DFT results

Calculations on the (110) surface of Sr4Mg3Ag (P4/mmm) (5.7 Å film) with DFT-HSE06 yield a calculated band gap of 0.00 eV. Calculations on Ti6O (100) (Cmmm) (8.8 Å slab) with DFT-PBEsol yield a density of states within about 0.2 eV of the Fermi level of 1.306 states/eV per atom. Calculations on N_O (next to 6 Sr) in Sr3CaO4 (Pm-3m) (substitution level 1/16) with N12 yield a calculated widest gap near the Fermi level of 2.302 eV and a calculated gap between filled and empty levels of 0.000 eV. Calculations on As_Se (site 1 of 2) in Pb3SSe2 (P-1) (substitution level 1/8) with optB88-vdW (remark: doubtful) yield a substitution energy of 1.62 eV. With DFT-HSE06, we obtain for hexagonal zinc telluride (P63mc) a calculated widest gap near the Fermi level of 2.338 eV and a calculated gap between filled and empty levels of 2.338 eV. Experimentally, ZnTe (P63mc) has a band gap of 2.3 eV (nanostructure, micro-photoluminescence of single nanowires at room temperature). With HISS, we obtain for the (101) face of Ag2HgBr4 (silver tetrabromomercurate) (I-42m) (10.7 Å slab) an ionization potential of 7.86 eV. Calculations on WC-type niobium nitride with PBEsol+DMFT yield a largest lasting moment of a d shell in the paramagnet of 0.038 μB and a largest instantaneous moment of a d shell of 1.567 μB. With DFT-PBEsol, we obtain for neutral Sn_Sr in SrLaFeSnO6 (Pc) (cell size N_atoms = 40) (remark: not the ground state) a calculated widest gap near the Fermi level of 0.440 eV and a calculated gap between filled and empty levels of 0.440 eV. Calculations on MgYPt2Si2 (P-3m1) with MACE-MPA-0 (machine-learned potential) yield an elastic constant C44 of 40.04 GPa, a Poisson's ratio (Hill average) of 0.295, a longitudinal speed of sound in a polycrystal of 4.466 km/s, a transverse speed of sound in a polycrystal of 2.409 km/s and an elastic Debye temperature of 308.5 K. Calculations on YNi4Sn6 (001) (I-42m) (4.6 Å slab) with HSE12s yield a density of states within about 0.2 eV of the Fermi level of 0.406 states/eV per atom. With DFT-r2SCAN, we obtain for P_Se (3-fold site) in Bi2Se3O10 (C2/c) (substitution level 1/6) a net spin moment of the cell of 1 μB and a largest spin moment on one atom of 0.190 μB. With DFT-r2SCAN, we obtain for CaCoNiGe2 (I-4m2) a calculated band gap of 0.00 eV.